DFT results

DFT-PBEsol gives NaAuC2 in P-6m2 a volume of 21.6 Å³/atom.

DFT-r2SCAN gives alpha′-Ag3In in Pm-3m a volume of 18.4 Å³/atom. In experiments on it, the volume is 17.79 Å³/atom (diffraction).

DFT-r2SCAN gives BiGaF6 in R-3 a volume of 14.5 Å³/atom.

DFT-HSE06 gives Br6PdTl2 in Fm-3m a volume of 31.6 Å³/atom.

DFT-PBEsol gives In3AlP4 in Pm a volume of 24.0 Å³/atom.

r2SCAN+D3(BJ) gives S3Se3Sn2Zr in P3m1 a volume of 24.4 Å³/atom.

DFT (LDA) predicts that yttrium oxytelluride (Y2O2Te) in I4/mmm ([100] axis strained uniaxially by -0.8%) has a volume of 18.0 Å³/atom.

DFT-PBEsol gives Ag3As2Cs3 in R-3m a volume of 31.7 Å³/atom.

DFT-HSE06 gives FPrTe in P4/nmm a volume of 22.5 Å³/atom.

GFN1-xTB (tight binding) gives SZr2 in P-3m1 a volume of 24.9 Å³/atom.

DFT-r2SCAN predicts that Au3InSc4 in R-3m (ε_biax = -2% in the (10-10) plane) has a volume of 19.7 Å³/atom.

vdW-DF-cx predicts that RuTi4 in I4/m has a volume of 15.7 Å³/atom.

PET-OMAD-S (machine-learned potential) gives GaIn2Nb3Ru6 in Immm a volume of 15.2 Å³/atom.

BLYP gives AsPtTe in Pmn21 a volume of 24.5 Å³/atom.

PET-OMat-S (machine-learned potential) predicts that corundum divanadium trioxide (remark: doubtful: it relaxed to a cell whose proportions differ from the given one's by over 8%) has a volume of 10.7 Å³/atom. When V2O3 (R-3c) is measured, the volume is 9.86 Å³/atom (diffraction).

DFT-r2SCAN gives Mg2RaS3 in Immm a volume of 23.9 Å³/atom.